Calculated properties

PET-MAD-S 1.6 (machine-learned potential) run on Hg2PH [R3m] finished: minimum optical phonon frequency ω_min at the Γ point (imaginary modes negative) = -336.1 cm⁻¹
PET-OMAD-S (machine-learned potential) run on Sn3PtS7Se [R3m] finished: minimum optical phonon frequency ω_min at the Γ point (imaginary modes negative) = 55.31 cm⁻¹
GGA-PBE run on HfPdSi [Pnma] finished: minimum optical phonon frequency ω_min at the Γ point (imaginary modes negative) = 91.79 cm⁻¹
LDA run on rock-salt LiCl [Fm-3m], +3% biaxial strain in the (111) plane, other dimensions held finished: minimum optical phonon frequency ω_min at the Γ point (imaginary modes negative) = 187.2 cm⁻¹, direction-averaged optical dielectric constant = 3.104, zero-frequency electronic refractive index (directional average) = 1.762, birefringence Δn (ne − no) = -0.003; vs lab value: unstrained LiCl (Fm-3m): electronic permittivity = 2.78, refractive index = 1.662 (at 589.3 nm, immersion method)
GGA-PBEsol run on Sr2PbO4 [Pbam] finished: minimum optical phonon frequency ω_min at the Γ point (imaginary modes negative) = 69.07 cm⁻¹, direction-averaged optical dielectric constant = 4.719, zero-frequency electronic refractive index (directional average) = 2.172
PET-MAD-S 1.6 (machine-learned potential) run on Pb2SbBr [P3m1] finished: minimum optical phonon frequency ω_min at the Γ point (imaginary modes negative) = 44.84 cm⁻¹
GGA-PBEsol run on Fe3Si [Fm-3m] finished: minimum optical phonon frequency ω_min at the Γ point (imaginary modes negative) = 261.7 cm⁻¹
PBE+D3(BJ) run on SiS2-type BeBr2, -3.6% uniaxial strain along [001], other dimensions held finished: minimum optical phonon frequency ω_min at the Γ point (imaginary modes negative) = 52.17 cm⁻¹, direction-averaged optical dielectric constant = 3.209, zero-frequency electronic refractive index (directional average) = 1.792
PET-MAD-S 1.6 (machine-learned potential) run on In2PAs [R3m] finished: minimum optical phonon frequency ω_min at the Γ point (imaginary modes negative) = 47.83 cm⁻¹
GGA-PBEsol run on La2O3 [P-3m1], on the lattice of Y2O3 finished: minimum optical phonon frequency ω_min at the Γ point (imaginary modes negative) = 129.7 cm⁻¹, direction-averaged optical dielectric constant = 5.193, zero-frequency electronic refractive index (directional average) = 2.279, birefringence Δn (ne − no) = 0.000; vs lab value: unstrained La2O3 (phase not stated): refractive index = 1.88 (at 525 nm, approximate, for 500-550 nm)
r²SCAN run on MoS2, sheet finished: minimum optical phonon frequency ω_min at the Γ point (imaginary modes negative) = 281.0 cm⁻¹
PBE+D3(BJ) run on Sn3ZnO4 [Pmm2], -1.5% biaxial strain in the (001) plane finished: minimum optical phonon frequency ω_min at the Γ point (imaginary modes negative) = 61.88 cm⁻¹, direction-averaged optical dielectric constant = 7.725, zero-frequency electronic refractive index (directional average) = 2.779
GGA-PBE run on CdZnSeTe [P3m1] finished: minimum optical phonon frequency ω_min at the Γ point (imaginary modes negative) = 29.12 cm⁻¹
GGA-PBE run on CsAsF6 [R-3], on the lattice of CsSbF6 finished: minimum optical phonon frequency ω_min at the Γ point (imaginary modes negative) = 25.27 cm⁻¹
rev-vdW-DF2 run on PbSnI4 [R-3m] finished: minimum optical phonon frequency ω_min at the Γ point (imaginary modes negative) = 19.12 cm⁻¹
PET-MAD-S 1.6 (machine-learned potential) run on HfSi5Ge6 [P3m1] finished: minimum optical phonon frequency ω_min at the Γ point (imaginary modes negative) = 10.86 cm⁻¹